formula & space group & case & functional & remark & result & lab value \\
\hline
Pt2Al & Pnma & -1.2% biaxial strain in the (010) plane & EAM (force field) & doubtful: it relaxed to a cell whose proportions differ from the given one's by over 8% & volume 14.9 Å^3/atom & - \\
ZrMo2SnSe8 & P2/m & P = 4 GPa & r2SCAN & - & density of states within about 0.4 eV of the Fermi energy 0.364 states/eV per atom & - \\
SnPtS4 & Imma & - & PET-OMat-S (machine-learned potential) & - & lowest zone-center optical phonon frequency (negative if imaginary) 73.64 cm⁻¹ & - \\
CaCu3InS4 & Ama2 & - & PBEsol & - & electron effective mass 0.19 m0 & - \\
carbon dioxide & Pbcn & - & r2SCAN+D3(BJ) & - & electron effective mass 0.71 m0 & - \\
Mg3HgSe2Te2 & Amm2 & - & sX-LDA & - & calculated band gap 1.38 eV & - \\
CrCl6 & P-31m & lattice fixed to that of MoCl6 & mTASK & - & maximum local spin moment 2.771 Bohr magnetons & - \\
PbNb6S16 & Amm2 & P = 2 GPa & PBEsol & - & volume 21.2 Å^3/atom & - \\
Mo4W5 & C2/m & -3% biaxial strain in the (001) plane, other dimensions held & PET-MAD-S 1.6 (machine-learned potential) & - & strain-induced change in total energy 47.25 meV per atom; mean in-plane stress σ∥ (positive = tensile) -16.67 GPa & - \\
MgPd5Ga2 & I4/mmm & - & HISS & - & volume 14.9 Å^3/atom & - \\
Ti6NbAl5 & Cmmm & - & optPBE-vdW & - & formation energy from the elements -0.33 eV/atom & - \\
Lu2Ir5B4 & Fmmm & - & PBEsol & - & density of states within about 0.4 eV of the Fermi energy 0.263 states/eV per atom; Hill shear modulus 117.9 GPa; VRH-averaged elastic modulus E 303.3 GPa; VRH Poisson's ratio 0.286; isotropic aggregate VP 5.061 km s⁻¹; transverse elastic wave velocity in the polycrystal 2.769 km s⁻¹ & - \\
WOCl4 & I4 & - & optB88-vdW & - & volume 23.2 Å^3/atom & volume 23.94 Å³/atom (diffraction) \\
CsYO2 & P6_3/mmc & P = 10 GPa & HSE06+BSE & - & BSE refractive index at 589 nm 2.145 & - \\
Fe3Si & Fm-3m & -1.2% uniaxial strain along [001] & HSE06 & doubtful & strain-induced change in total energy -30.65 meV per atom; applied uniaxial stress (σ > 0 for tension) 11.35 GPa & - \\
CaNi5Se6 & C2/m & - & r2SCAN & - & mean distance between the nickel site and the 6 closest atoms 2.527 Å & - \\